Crystal & Symmetry & System & Functional & Remark & Result & experiment \\
\hline
hafnium zirconium titanium sulfide (Hf$_2$ZrTiS$_8$) & P$\bar{4}$2m & - & DFT (LDA) & - & minimum optical phonon frequency ω$_{min}$ at the Γ point (imaginary modes negative) -33.91 cm⁻¹ & - \\
TlInS$_2$-III & - & (11$\bar{2}$0) biaxial strain, ε = +1% & B3LYP & - & calculated minimum direct band gap 2.384 eV & unstrained TlInS2 (monoclinic layered, C2/c): smallest direct gap 2.28 eV (300 K, optical measurements) \\
L1₂-ordered Pt$_3$Ag & - & +1.5% biaxial strain in (110), no Poisson relaxation & PET-OMat-S (machine-learned potential) & - & E(ε) − E(0) 9.399 meV/atom; ⟨σ$_∥$⟩ (tension positive) 6.033 GPa & - \\
copper tin oxide (CuSn$_5$O$_6$) & Cm & - & MACE-MPA-0 (machine-learned potential) & - & ΔH$_f$ -1.29 eV/atom & - \\
ZrCr$_2$Pd$_9$ intermetallic & I4/mmm & - & DFT-PBE & - & ΔH$_f$ -0.32 eV/atom & - \\
Ga3Al2P4As & Cm & +2% uniaxial strain along [001] & DFT-PBEsol & - & d$_{max}$ from P to its first coordination shell 2.399 angstrom; average strain perpendicular to the loading direction -0.380 % & - \\
CrS2 & - & sheet & HSEsol & - & calculated band gap E$_g$ 1.41 eV & - \\
yttrium gallium nitride (YGaN$_2$) & P4/mmm & - & LDA (VWN) & doubtful & DOS near E$_F$ (about ±0.2 eV) 0.159 states/eV per atom & - \\
Sr$_3$AsSb & Pm$\bar{3}$m & at 1.5 GPa & revTPSS & - & hole effective mass m$_h$* harmonically averaged over directions 0.108 m0 & - \\
Mo$_3$C$_2$P & R32 & - & DFT-PBE & - & DOS near E$_F$ (about ±0.2 eV) 0.292 states/eV per atom & - \\
Sn2Si3C2Ge3 & R3m & +2.4% biaxial strain in the (0001) plane & DFT-PBEsol & - & DOS near E$_F$ (about ±0.2 eV) 0.126 states/eV per atom; E(ε) − E(0) 11.00 meV/atom; ⟨σ$_∥$⟩ (tension positive) 3.842 GPa & - \\
TiSnS4 & Cmmm & - & DFT-PBE & - & volume 22.1 Å3/atom & - \\